Crystal, Space group, Method, Formation energy from the elements [eV atom⁻¹], experiment
K2AgVO5, P2_1/m, r²SCAN+rVV10, -1.79, -
CsNa2PS4, I-42m, r²SCAN+rVV10, -1.10, -
Sr3(BO3)2, R-3c, DFT (r2SCAN), -3.10, -
RbAlMo2O8, P-3m1, r²SCAN+rVV10, -2.45, -
AuSbI2Br2, C2, DFT (r2SCAN), -0.38, -
Ag4(PO4)I, P2_1/m, DFT (r2SCAN), -1.05, -
MoTc3Al2B4, Amm2, hybrid DFT (HSE06), -0.59, -
Be2VN3, Pna2_1, DFT (r2SCAN), -1.08, -
Mo2O5, Cmmm, DFT (r2SCAN), -2.07, -
Li3Sn, Fm-3m, DFT (r2SCAN), -0.42, -
rock salt SrO, Fm-3m, DFT (r2SCAN), -2.98, formation enthalpy = -592.3 kJ/mol (298 K)
Co2SbAs, P-6m2, DFT (r2SCAN), -0.05, -
Cs2NaGaI6, Fm-3m, r²SCAN+rVV10, -1.19, -
ZnCl2, P3121, DFT (PBEsol), -1.17, ZnCl2 (Pna21): formation enthalpy = -415.1 kJ/mol (at 298 K)
NaMgSb, P4/nmm, rev-vdW-DF2, -0.54, -
CsCl-type LiMg, -, DFT (r2SCAN), -0.05, -
KAcO2, R-3m, r²SCAN+rVV10, -2.82, -
KBr2, C2/m, r²SCAN+rVV10, -1.30, -
ScFeIr6, P4/mmm, DFT (r2SCAN), -0.37, -
BaAcTl2, Amm2, DFT (r2SCAN), -0.47, -
CaGaSiH, P3m1, DFT (r2SCAN), -0.46, -
LiPd4Al3, Im-3m, DFT (r2SCAN), -0.86, -
RbBi2O2F3, Cmcm, DFT (r2SCAN), -2.16, -
YTh3C2, R3m, DFT (PBEsol), -0.24, -